wurtzite aluminum arsenide / DFT (PBEsol) / D_calc 3.685 g/cc / mean nearest-neighbour distance 2.459 Å / unit cell dimension a 4.011 Å / unit-cell edge length c 6.592 Å / average of the 4 shortest interatomic distances from the As site 2.462 Å; vs observed: AlAs (zincblende, F-43m): density 3.76 g/cm³
WMoO5 in I4mm, tetragonal / DFT (PBEsol) / D_calc 4.845 g/cc / mean nearest-neighbour distance 1.869 Å / unit cell dimension a 5.223 Å / unit-cell edge length c 9.039 Å / average of the 5 shortest interatomic distances from the W site 1.879 Å
PbMg5S2Se4 in Cm, monoclinic / DFT (PBEsol) / D_calc 3.689 g/cc / mean nearest-neighbour distance 2.533 Å / unit cell dimension a 18.06 Å / length of lattice vector b 4.178 Å / unit-cell edge length c 8.675 Å / lattice angle β of the conventional cell 102.9 °
Sr2HfSnO6 in I4/m, tetragonal / DFT (PBEsol) / D_calc 7.072 g/cc / mean nearest-neighbour distance 2.164 Å / unit cell dimension a 5.698 Å / unit-cell edge length c 8.221 Å / average of the 6 shortest interatomic distances from the Hf site 2.056 Å
Cs2LiTe3 in Cmcm, orthorhombic / DFT (PBEsol) / D_calc 4.026 g/cc / mean nearest-neighbour distance 3.152 Å / unit cell dimension a 15.90 Å / length of lattice vector b 11.09 Å / unit-cell edge length c 6.135 Å / average of the 6 shortest interatomic distances from the Cs site 3.810 Å
PbSi4C5 in R3m, rhombohedral / DFT (PBE) / D_calc 5.277 g/cc / mean nearest-neighbour distance 1.915 Å / unit cell dimension a 3.215 Å / unit-cell edge length c 40.04 Å / average of the 4 shortest interatomic distances from the Pb site 2.187 Å
Ca2ScTaO6 in I4/m, tetragonal / DFT (PBE) / D_calc 5.292 g/cc / mean nearest-neighbour distance 2.095 Å / unit cell dimension a 5.586 Å / unit-cell edge length c 8.088 Å / average of the 6 shortest interatomic distances from the Sc site 2.090 Å
Sr2RuNbO6 in P4/mmm, tetragonal / DFT (r2SCAN) / D_calc 6.064 g/cc / mean nearest-neighbour distance 2.124 Å / unit cell dimension a 4.006 Å / unit-cell edge length c 7.937 Å / average of the 6 shortest interatomic distances from the Ru site 2.010 Å
thortveitite-type indium disilicate / DFT (PBE) / D_calc 4.843 g/cc / mean nearest-neighbour distance 1.732 Å / unit cell dimension a 6.720 Å / length of lattice vector b 8.746 Å / unit-cell edge length c 4.763 Å / lattice angle β of the conventional cell 103.0 °; vs observed: density 5112 kg/m³, a = 6.626, b = 8.604, c = 4.707 Å (single crystal, 300 K, single-crystal X-ray diffraction, on the paper's own axes)
VBC in P-6m2, hexagonal / DFT (LDA) / D_calc 5.587 g/cc / mean nearest-neighbour distance 1.828 Å / unit cell dimension a 2.751 Å / unit-cell edge length c 3.345 Å / average of the 12 shortest interatomic distances from the V site 2.306 Å
titanium nitride, (001) in-plane biaxial strain of +1.5% / DFT (PBEsol) / D_calc 5.393 g/cc / mean nearest-neighbour distance 2.090 Å / shortest Ti–neighbor distance in the first coordination shell 2.090 Å / first-shell Ti bond distance (max.) 2.135 Å / ε_zz (z normal to the (001) plane) -0.610 %; vs observed: unstrained TiN (cubic, Fm-3m): density 5.4 g/cm³ (293 K)
wurtzite indium arsenide / DFT (PBEsol) / D_calc 5.585 g/cc / mean nearest-neighbour distance 2.634 Å / unit cell dimension a 4.296 Å / unit-cell edge length c 7.058 Å / average of the 4 shortest interatomic distances from the As site 2.636 Å; vs observed: a = 4.274 Å (wurtzite); InAs (zinc blende, F-43m): density 5.58 g/cm³
Ti2GeO2 in I-4m2, tetragonal / PBE+D3(BJ) / D_calc 4.139 g/cc / mean nearest-neighbour distance 1.981 Å / unit cell dimension a 3.102 Å / unit-cell edge length c 16.70 Å / average of the 4 shortest interatomic distances from the Ge site 2.694 Å
AlB2As3 in Fmm2, orthorhombic / rev-vdW-DF2 / D_calc 3.460 g/cc / mean nearest-neighbour distance 2.023 Å / unit cell dimension a 3.577 Å / unit-cell edge length c 19.09 Å / d_avg (As site to first-shell neighbours) 1.998 Å
lithium tetraiodoindate in R-3m, rhombohedral / PBE+D3(BJ) / D_calc 5.408 g/cc / mean nearest-neighbour distance 2.978 Å / unit cell dimension a 4.245 Å / unit-cell edge length c 74.31 Å / average of the 6 shortest interatomic distances from the Li site 2.909 Å
niobium tin carbide MAX phase in P63/mmc, hexagonal / DFT (PBEsol) / D_calc 8.451 g/cc / mean nearest-neighbour distance 2.380 Å / unit cell dimension a 3.232 Å / unit-cell edge length c 13.75 Å / average of the 12 shortest interatomic distances from the Sn site 3.097 Å; vs observed: density 8.4 g/cm³ (theoretical density from lattice parameters), a = 3.241, c = 13.802 Å